Calculated properties

CaSi, (001) thin film, roughly 8 Å in thickness, outermost Ca sites occupied by Y
functional: DFT-PBEsol
work function Φ: 3.32 eV

ZrSi2-type HfSi₂, V(Si)⁰ defect (next to 6 Hf and 2 Si), 30-atom cell, Hf-rich growth conditions
functional: optB88-vdW
remark: doubtful: it includes the strain energy of another functional's geometry
E_form: -0.19 eV

ordered Ta₀.₈Nb₀.₂C [C2/m, #12], Ti(Ta) defect (site 2 of 2), 1 out of 12
functional: DFT-r2SCAN
DOS near E_F (about ±0.4 eV): 0.307 states/eV per atom

Fe [Fm3̄m, #225], Feᵢ⁰ defect, relative to the pure elements, supercell of 27 atoms
functional: MACE-MPA-0 (machine-learned potential)
E_form: 4.13 eV

Mn₃Cd₂O₈ [P6₃mc, #186], V(Cd)⁰ defect (6-fold site), relative to the pure elements, supercell of 26 atoms
functional: DFT-PBE
E_form: 3.55 eV

ordered Mg₀.₅Zn₀.₅SiO₃ [R3, #146]
functional: PBE+D3
volume per atom: 9.1 Å³ per atom

CsRbTi4C2P2 [I4mm]
functional: DFT-PBEsol
ω_max(Γ) of the simulation cell: 614.0 1/cm
energy of mixing ΔE_mix (reference states: RbTi₂CP and CsTi₂CP, both in space group P4mm): 3.606 meV per atom

ordered Si₀.₅Ge₀.₅ [R3m, #160], Ga(Si) defect (next to 1 Ge and 3 Si), biaxial ε_∥ = +0.5% in (0001) ({111} in cubic indices), 1/16 substitution
functional: SevenNet-0 (machine-learned potential)
ΔE_sub: 0.15 eV

CoFeB₂ [Pmn2₁, #31], Co(Fe)⁰ defect, relative to the pure elements, supercell of 32 atoms
functional: PET-OMat-S (machine-learned potential)
E_form: -0.01 eV

ordered Hf₀.₇₅Zr₀.₂₅N [P4/mmm, #123], C(N) defect (next to 2 Hf and 4 Zr), 1 out of 16
functional: DFT-r2SCAN
unit cell dimension a: 3.207 Å
c: 9.092 Å
mean dopant–neighbour distance over the 6 closest atoms: 2.247 Å
change in average atomic volume: 0.537 %

CdI2-type PtO₂, two-dimensional (2D) nanosheet, 2L
functional: r2SCAN+D3(BJ)
conduction band minimum below the vacuum level: 5.46 eV

HgK₂O₂(1 0 0) [I4/mmm, #139], d_slab = 3.9 Å
functional: revPBE+D3(BJ)
conduction band minimum below the vacuum level: 0.82 eV

corundum (Al₂O₃)
functional: PBEsol+D3(BJ)
calculated bandgap energy: 6.08 eV
lab value: band gap = 8.8 eV

As₄P₃Br₃, V(P)⁰ defect (site 2 of 3) in a sheet, cell size N_atoms = 30
functional: DFT (LDA)
remark: doubtful
conduction band minimum below the vacuum level: 5.09 eV

ordered Al₀.₂Sc₀.₈N(1 0 0) [I4/m, #87], d_slab = 10.4 Å
functional: DFT-r2SCAN
conduction band minimum below the vacuum level: 2.87 eV

ZnMnO₃ [R32, #155], Pr(Mn) defect, 1 out of 8
functional: DFT-r2SCAN
M_tot per cell: 2 μ_B
maximum atom-resolved spin moment: 2.428 μ_B